{"compound": "tetragonal NbTi", "space_group": "I4₁/amd", "system": "(110) surface plane, 9.1 Å film", "method": "PBE", "DOS within ~0.2 eV of EF [states/eV per atom]": 1.545}
{"compound": "cubic Sr₃Ca", "space_group": "Pm3̄m", "system": "(111) surface plane, 3.4 Å film", "method": "PBE", "remark": "doubtful", "DOS within ~0.2 eV of EF [states/eV per atom]": 1.300}
{"compound": "rhombohedral GeSb₂S₄", "space_group": "R3m", "system": "Pb at the Sb position (site 1 of 2), 1 in 8", "method": "LAK", "remark": "doubtful: it includes the strain energy of another functional's geometry", "substitution energy E_sub [eV]": -0.94}
{"compound": "tetragonal CuYAs₂", "space_group": "P4/nmm", "system": "(100) surface plane, 7.7 Å film", "method": "LDA", "DOS within ~0.2 eV of EF [states/eV per atom]": 0.367}
{"compound": "rhombohedral ScSbSe₂Te", "space_group": "R3m", "method": "MACE-MPA-0+D3(BJ) (machine-learned potential)", "compression modulus [GPa]": 34}
{"compound": "YLuSc2O6", "space_group": "R3", "method": "SevenNet-0 (machine-learned potential)", "C44 [GPa]": 52.91, "highest zone-center phonon frequency of the computed cell [cm⁻¹]": 618.5, "alloy formation enthalpy from the R3 parent compounds YSc₃O₆ and YLu₃O₆ [meV atom⁻¹]": 6.925, "νH": 0.276, "isotropic aggregate VP [km s⁻¹]": 6.300, "transverse wave speed cT in a polycrystalline solid [km s⁻¹]": 3.505}
{"compound": "GaAlP2", "space_group": "P3m1", "system": "(11-20) surface, 5.8 Å film", "method": "r2SCAN", "ionisation energy [eV]": 5.98}
{"compound": "anti-CdCl2-type yttrium hypocarbide", "system": "(112̄0) surface plane, 5.3 Å film", "method": "LDA", "remark": "doubtful: it includes the strain energy of another functional's geometry", "surface energy σ [J m-2]": 1.54}
{"compound": "orthorhombic Ga₄InAs₃Sb₂", "space_group": "Imm2", "method": "PBE", "remark": "doubtful", "elastic-constant Debye temperature TD [K]": 266.7}
{"compound": "GeSi3", "space_group": "P3m1", "system": "(11-20) surface, 15.6 Å film, hydrogen-capped", "method": "PBE0@PBE", "ionisation energy [eV]": 5.09}
{"compound": "rhombohedral IrRu", "space_group": "R3̄m", "method": "revPBE", "DOS within ~0.2 eV of EF [states/eV per atom]": 0.940, "⟨vF⟩ [10⁵ m/s]": 6.854}
{"compound": "monoclinic ZnCu₃Ce₂", "space_group": "Cm", "system": "(010) surface plane, 4.4 Å film", "method": "MACE-MPA-0 (machine-learned potential)", "surface energy σ [J m-2]": 1.08}
{"compound": "ZrTiO4", "space_group": "Pmma", "system": "(100) surface, 9.7 Å film", "method": "rigid-ion Morse (force field)", "surface energy σ [J m-2]": 1.70}
{"compound": "trigonal GaInP₂", "space_group": "P3m1", "system": "(112̄0) surface plane, 8.1 Å film", "experiment": "bulk GaInP2 (alloy, F-43m): band gap 1.9 eV (295 K)", "method": "HSE06@PBE", "calculated bandgap [eV]": 2.32}
{"compound": "magnesium monoxide", "experiment": "bulk modulus 163 GPa (periclase, adiabatic)", "method": "rSCAN", "compression modulus [GPa]": 173}
{"compound": "GaPN2O", "space_group": "Cm", "method": "HSE06@PBE", "calculated bandgap [eV]": 5.58}
{"compound": "cubic AlPdLi₂", "space_group": "F4̄3m", "system": "(110) surface plane, 6.5 Å film", "method": "r2SCAN", "remark": "doubtful", "DOS within ~0.2 eV of EF [states/eV per atom]": 0.472}
{"compound": "trigonal Ti₂Si₃C₅", "space_group": "P3m1", "system": "Nb at the Ti position (site 1 of 2), 25% Nb", "method": "PBE", "remark": "doubtful: the moment doesn't fit the electron count, so bands are partly filled on this k-mesh", "total spin moment per cell [μ_B]": 0.501, "maximum atom-resolved spin moment [μ_B]": 0.171}
{"compound": "Ag", "space_group": "Fm-3m", "experiment": "volume 16.87 Å³/atom (diffraction)", "method": "vdW-DF", "volume per atom [Å3/atom]": 19.4}
{"compound": "Cu3Au-type Rh₃Hf", "system": "(111) surface plane, 9.1 Å film", "method": "optB86b-vdW", "DOS within ~0.2 eV of EF [states/eV per atom]": 1.041}
{"compound": "tetragonal CSi₉", "space_group": "I4̄m2", "method": "r2SCAN", "DOS within ~0.4 eV of EF [states/eV per atom]": 0.038}
{"compound": "hexagonal tantalum(III) nitride", "space_group": "P6₃/mmc", "system": "(101̄0) surface plane, 7.5 Å film", "method": "PBEsol", "surface energy σ [J m-2]": 2.48}
{"compound": "B20 GaPt", "system": "(001) surface plane, 9.9 Å film", "method": "r2SCAN", "remark": "doubtful: it includes the strain energy of another functional's geometry", "surface energy σ [J m-2]": 1.14}
{"compound": "monoclinic ZrGe₂Si₃N₈", "space_group": "C2/m", "method": "MACE-MPA-0 (machine-learned potential)", "remark": "doubtful: the cell and its end members may not have kept one structure", "alloy formation enthalpy from the R3̄m parent compounds Ge₃Si₃N₈ and Zr₃Si₃N₈ [meV atom⁻¹]": 121.0}
{"compound": "cubic GaAl₃P₄", "space_group": "P4̄3m", "method": "revPBE", "formation enthalpy [eV/atom]": -0.58}
{"compound": "orthorhombic SnCu₂Ag", "space_group": "Pmm2", "system": "Zn at the Sn position (site 2 of 2), 25% Zn", "method": "LAK", "DOS within ~0.4 eV of EF [states/eV per atom]": 0.262}
{"compound": "rhombohedral In₃GaAs₄", "space_group": "R3m", "system": "(112̄0) surface plane, 10.8 Å film", "experiment": "bulk In3GaAs4 (alloy, F-43m): band gap 0.57 eV (13 K, photoluminescence)", "method": "r2SCAN", "calculated direct gap Eg,dir [eV]": 0.928}
{"compound": "monoclinic ZnCdMgO₃", "space_group": "P2₁/m", "system": "neutral Zn-on-Mg antisite defect, 24-atom cell, from the pure elements", "method": "r2SCAN", "defect formation enthalpy ΔHf [eV]": 2.88}
{"compound": "trigonal Y₃GaN₄", "space_group": "P3m1", "system": "neutral missing N atom (site 3 of 4), 32-atom cell, from the pure elements", "method": "PBE", "defect formation enthalpy ΔHf [eV]": 1.27}
{"compound": "monoclinic GeSi₂N₄", "space_group": "Pm", "system": "C at the N position (site 5 of 8), 1 in 16", "method": "MACE-MPA-0 (machine-learned potential)", "substitution energy E_sub [eV]": 2.64}
{"compound": "Al₄Ti", "system": "thin (100)-oriented layer, about 11 Å thick ({210} on the underlying cubic axes)", "method": "r2SCAN", "DOS within ~0.2 eV of EF [states/eV per atom]": 0.481}
{"compound": "boron nitride", "system": "Si at the B position in a sheet, under +1.6% of biaxial strain in its plane, 1 in 16", "method": "LDA", "electron affinity (EA) [eV]": 3.20}